Computed values

Within LDA, Na [Im3̄m, #229] (initial structure: BCC) is found to have a density of states within about 0.4 eV of the Fermi level of 0.436 states/eV per atom, a shear modulus (Hill average) of 3.09 GPa, a Young's modulus (Hill average) of 8.33 GPa, an elastic constant C11 of 10.15 GPa, an elastic constant C12 of 8.57 GPa and an elastic constant C44 of 6.96 GPa. In experiments on it, the shear modulus is 2.53 GPa, the Young's modulus is 6.8 GPa (bcc), the C11 is 7 GPa (single crystal, 300 K), the C12 is 6.1 GPa (bcc, single crystal, 298 K) and the C44 is 4.3 GPa (bcc, single crystal).
Within PBE, B2 RuAl [Pm3̄m, #221] is found to have a density of states within about 0.4 eV of the Fermi level of 0.755 states/eV per atom, a Drude plasma energy (mean over directions) of 7.684 eV and a resistivity times mean free path, ρλ (mean over directions) of 5.625 10⁻¹⁶ Ω m².
rock-salt ZnTe [Fm-3m] was studied in LDA, where its density of states within about 0.4 eV of the Fermi level equals 0.452 states/eV per atom and its energy relative to the wurtzite structure equals 249.8 meV/atom.
Within PBE, B2 YZn [Pm3̄m, #221] (remark: doubtful) is found to have a density of states within about 0.4 eV of the Fermi level of 0.918 states/eV per atom.
Within PBEsol, intermetallic Sc₂AlIn₅ [I4/mmm, #139] is found to have a density of states within about 0.4 eV of the Fermi level of 0.441 states/eV per atom, a shear modulus (Hill average) of 33.37 GPa, a Young's modulus (Hill average) of 86.31 GPa, a highest zone-centre vibration of the computed cell of 221.7 cm⁻¹, an energy of mixing from ScAl3 and ScIn3 in the Pm-3m structure of 31.68 meV/atom and a Poisson's ratio (Hill average) of 0.293.
β′-MgAg was studied in RPBE, where its density of states within about 0.4 eV of the Fermi level equals 0.296 states/eV per atom.
Within PBE, Nb [Im-3m] is found to have a density of states within about 0.4 eV of the Fermi level of 1.392 states/eV per atom.
HfScCo₄Si₄ (hafnium scandium cobalt silicide) [Cmmm, #65] was studied in LDA (VWN), where its density of states within about 0.4 eV of the Fermi level equals 0.566 states/eV per atom.
V [Im3̄m, #229] was studied in WC, where its density of states within about 0.4 eV of the Fermi level equals 1.572 states/eV per atom.
Hf₄CN₃ [Pm3̄m, #221] was studied in r2SCAN (remark: doubtful), where its density of states within about 0.4 eV of the Fermi level equals 0.248 states/eV per atom.
B2 NiAl [Pm-3m] was studied in WC, where its density of states within about 0.4 eV of the Fermi level equals 0.443 states/eV per atom.
Mo [Im-3m] was studied in PBE, where its density of states within about 0.4 eV of the Fermi level equals 0.662 states/eV per atom.
HfZr₃C₄ (hafnium zirconium carbide) [Pm3̄m, #221] was studied in PBEsol, where its density of states within about 0.4 eV of the Fermi level equals 0.155 states/eV per atom, its shear modulus (Hill average) equals 175.9 GPa, its Young's modulus (Hill average) equals 424.6 GPa, its highest zone-centre vibration of the computed cell equals 554.2 cm⁻¹, its energy of mixing from ZrC and HfC in the Fm-3m structure equals 3.411 meV/atom and its Poisson's ratio (Hill average) equals 0.207.
Within PBE, intermetallic Mg₂AgAu [P4/mmm, #123] is found to have a density of states within about 0.4 eV of the Fermi level of 0.297 states/eV per atom.
Within r2SCAN, ZnOsO4 [P2/c] is found to have a density of states within about 0.4 eV of the Fermi level of 0.580 states/eV per atom.
Within PBE, cubic ZrAl₃ (remark: doubtful) is found to have a density of states within about 0.4 eV of the Fermi level of 0.462 states/eV per atom.
AlB2-type MgB₂ [P6/mmm, #191] was studied in PBE, where its density of states within about 0.4 eV of the Fermi level equals 0.234 states/eV per atom.
cubic TiC was studied in WC, where its density of states within about 0.4 eV of the Fermi level equals 0.163 states/eV per atom.
Within PBEsol, intermetallic MgCdAg₂ [P4/mmm, #123] is found to have a density of states within about 0.4 eV of the Fermi level of 0.262 states/eV per atom and a highest zone-centre vibration of the computed cell of 230.1 cm⁻¹.
hexagonal NbB₂ was studied in PBEsol (remark: doubtful), where its density of states within about 0.4 eV of the Fermi level equals 0.320 states/eV per atom.
intermetallic PdRh [P4/mmm, #123] was studied in PBEsol, where its density of states within about 0.4 eV of the Fermi level equals 1.657 states/eV per atom, its shear modulus (Hill average) equals 103.2 GPa, its Young's modulus (Hill average) equals 271.9 GPa, its highest zone-centre vibration of the computed cell equals 236.7 cm⁻¹, its energy of mixing from Pd and Rh in the Fm-3m structure equals 106.6 meV/atom and its Poisson's ratio (Hill average) equals 0.317.
Within r2SCAN, CsCl-type RuTi is found to have a density of states within about 0.4 eV of the Fermi level of 0.247 states/eV per atom.
δ-TiH₂ was studied in PBEsol, where its density of states within about 0.4 eV of the Fermi level equals 0.445 states/eV per atom and its highest zone-centre vibration of the computed cell equals 1355 cm⁻¹.
Within r2SCAN, A15 Nb3Sn [Pm-3n] (remark: doubtful) is found to have a density of states within about 0.4 eV of the Fermi level of 1.018 states/eV per atom.
Within PBEsol, Hf₃TiC₄ (hafnium titanium carbide) [Pm3̄m, #221] is found to have a density of states within about 0.4 eV of the Fermi level of 0.157 states/eV per atom, a shear modulus (Hill average) of 186.7 GPa, a Young's modulus (Hill average) of 450.0 GPa, a highest zone-centre vibration of the computed cell of 604.9 cm⁻¹, an energy of mixing from TiC and HfC in the Fm-3m structure of 46.44 meV/atom and a Poisson's ratio (Hill average) of 0.205.
Within LDA, W [Im3̄m, #229] is found to have a density of states within about 0.4 eV of the Fermi level of 0.483 states/eV per atom, a Drude plasma energy (mean over directions) of 8.140 eV and a resistivity times mean free path, ρλ (mean over directions) of 7.402 10⁻¹⁶ Ω m². As measured, it has a plasma energy of 6.41 eV (Drude fit by eye to infrared optical constants). As measured, W (Im-3m) has a product of resistivity and mean free path of 10.1 10⁻¹⁶ Ω m² (film, by Fuchs' model, Fuchs-Sondheimer fit of resistivity against thickness).
Within LDA, Y₄SeS₃ [Pm3̄m, #221] is found to have a density of states within about 0.4 eV of the Fermi level of 0.417 states/eV per atom, a shear modulus (Hill average) of 45.69 GPa, a Young's modulus (Hill average) of 119.8 GPa, a highest zone-centre vibration of the computed cell of 290.5 cm⁻¹, an energy of mixing from YS and YSe in the Fm-3m structure of 19.57 meV/atom and a Poisson's ratio (Hill average) of 0.311.
rock salt ZrN [Fm3̄m, #225] was studied in PBEsol, where its density of states within about 0.4 eV of the Fermi level equals 0.327 states/eV per atom, its shear modulus (Hill average) equals 159.1 GPa, its Young's modulus (Hill average) equals 399.0 GPa, its elastic constant C11 equals 579.8 GPa, its elastic constant C12 equals 115.4 GPa and its elastic constant C44 equals 123.0 GPa. As measured, it has a shear modulus of 159 GPa (NaCl type), a Young's modulus of 500 GPa (cubic), a C11 of 471 GPa (rock salt), a C12 of 88 GPa (295 K, neutron scattering) and a C44 of 138 GPa (rock salt).
Within PBEsol, intermetallic CoRuAl₂ [P4/mmm, #123] (1/1 superlattice) (remark: doubtful) is found to have a density of states within about 0.4 eV of the Fermi level of 0.575 states/eV per atom.
Within PBE, body-centered cubic Ba is found to have a density of states within about 0.4 eV of the Fermi level of 1.482 states/eV per atom.
TaMo2B6 [R-3m] was studied in rSCAN, where its density of states within about 0.4 eV of the Fermi level equals 0.343 states/eV per atom.
intermetallic AgIr₃ [Pm3̄m, #221] was studied in PBEsol+SOC, where its density of states within about 0.4 eV of the Fermi level equals 1.331 states/eV per atom.